First-principles data

Within LDA, PbGe (P63mc) (+1.5% biaxial strain in the (11-20) plane) is found to have a density of states N(E) averaged over approximately EF ± 0.2 eV of 0.115 states/eV per atom, a ΔE vs. the undeformed cell of 4.082 meV/atom and an average in-plane stress (σxx + σyy)/2 (tensile > 0) of 1.441 GPa.
Within revTPSS, Nb2Si3C5 (R3m) is found to have a density of states N(E) averaged over approximately EF ± 0.2 eV of 0.356 states/eV per atom.
Within PBEsol, Li2NbOsO6 (R3) ((0001) in-plane biaxial strain of -1.2%) is found to have a density of states N(E) averaged over approximately EF ± 0.2 eV of 0.593 states/eV per atom.
Co2C (Pnnm) was studied in PBEsol, where its density of states N(E) averaged over approximately EF ± 0.2 eV equals 0.937 states/eV per atom.
Within r2SCAN, antimony tritelluride (Immm) is found to have a density of states N(E) averaged over approximately EF ± 0.2 eV of 0.624 states/eV per atom.
HfMo2Si6 (C222) was studied in optB86b-vdW (remark: doubtful: the average over energy may be far from the value at the Fermi level itself, and can even change the other way), where its density of states N(E) averaged over approximately EF ± 0.2 eV equals 0.266 states/eV per atom.
Within SCAN, face-centered cubic aluminum is found to have a density of states N(E) averaged over approximately EF ± 0.2 eV of 0.378 states/eV per atom and a mean Fermi velocity ⟨vF⟩ of 15.26 10⁵ m/s.
ScIn3B3 (R3m) ((0001) in-plane biaxial strain of +1.5%) was studied in PBE, where its density of states N(E) averaged over approximately EF ± 0.2 eV equals 0.390 states/eV per atom.
Within LDA, Hg2PBr (R3m) is found to have a density of states N(E) averaged over approximately EF ± 0.2 eV of 0.132 states/eV per atom.
A sheet of NbSeS was studied in PBEsol, where its density of states N(E) averaged over approximately EF ± 0.2 eV equals 0.891 states/eV per atom.
Within PBEsol, GdRhIn5 (P4/mmm) is found to have a density of states N(E) averaged over approximately EF ± 0.2 eV of 0.404 states/eV per atom, a spin polarization around the Fermi energy of -28.66 % and a maximum site-projected spin moment of 6.770 μB.
ZnIn2PbO6 (P-6m2) was studied in PBEsol, where its density of states N(E) averaged over approximately EF ± 0.2 eV equals 0.234 states/eV per atom.
Within r2SCAN, HfNb2CN2 (P3m1) is found to have a density of states N(E) averaged over approximately EF ± 0.2 eV of 0.416 states/eV per atom.
Within r2SCAN, TaSiCSn (Pmm2) (-0.5% [001] uniaxial strain) is found to have a density of states N(E) averaged over approximately EF ± 0.2 eV of 0.582 states/eV per atom.
germanium (Pm-3m) (pressure: 10 GPa) was studied in PBE, where its density of states N(E) averaged over approximately EF ± 0.2 eV equals 0.430 states/eV per atom, its mean Fermi velocity ⟨vF⟩ equals 14.78 10⁵ m/s, its GH equals 29.23 GPa, its Hill-averaged Young's modulus equals 80.86 GPa, its stiffness matrix element C11 equals 246.1 GPa and its stiffness matrix element C12 equals 50.35 GPa. Measurements on Ge (Fd-3m) at ambient pressure find a shear modulus of 54.6 GPa and a Young's modulus of 138 GPa.
Pt2NI (P-4m2) was studied in r2SCAN, where its density of states N(E) averaged over approximately EF ± 0.2 eV equals 0.371 states/eV per atom and its mean Fermi velocity ⟨vF⟩ equals 2.857 10⁵ m/s.
Within PBEsol, Cd3Al2Sn3C2 (P-6m2) (pressure: 3 GPa) is found to have a density of states N(E) averaged over approximately EF ± 0.2 eV of 0.387 states/eV per atom.
PtCu3 (Pm-3m) was studied in revPBE, where its density of states N(E) averaged over approximately EF ± 0.2 eV equals 0.446 states/eV per atom.
Within r2SCAN, SnZnS2 (P4/mmm) is found to have a density of states N(E) averaged over approximately EF ± 0.2 eV of 0.200 states/eV per atom.
rock-salt zirconium mononitride ((110) in-plane biaxial strain of +3%) was studied in PBEsol, where its density of states N(E) averaged over approximately EF ± 0.2 eV equals 0.330 states/eV per atom, its mean Fermi velocity ⟨vF⟩ equals 9.980 10⁵ m/s, its ΔE vs. the undeformed cell equals 32.16 meV/atom and its average in-plane stress (σxx + σyy)/2 (tensile > 0) equals 13.80 GPa.
Within PBE, TaTiRu2 (P4/mmm) ((100) in-plane biaxial strain of -1.5%) is found to have a density of states N(E) averaged over approximately EF ± 0.2 eV of 0.756 states/eV per atom.
AlVO2Se2 (P-6m2) (pressure: 4 GPa) was studied in LDA (remark: doubtful), where its density of states N(E) averaged over approximately EF ± 0.2 eV equals 0.614 states/eV per atom and its spin polarization around the Fermi energy equals -18.28 %.
CaLi2 (I4/mmm) was studied in LAK, where its density of states N(E) averaged over approximately EF ± 0.2 eV equals 0.728 states/eV per atom.
Within optB86b-vdW, hcp ruthenium metal (P6_3/mmc) is found to have a density of states N(E) averaged over approximately EF ± 0.2 eV of 0.820 states/eV per atom, a mean Fermi velocity ⟨vF⟩ of 6.430 10⁵ m/s, a GH of 207.6 GPa, a Hill-averaged Young's modulus of 516.2 GPa, a stiffness matrix element C11 of 602.9 GPa and a stiffness matrix element C12 of 193.9 GPa. As measured, Ru (P63/mmc) has a shear modulus of 171 GPa (hcp, 298 K, approximate), a Young's modulus of 432 GPa (hcp), a C11 of 576.3 GPa and a C12 of 187.8 GPa (hcp).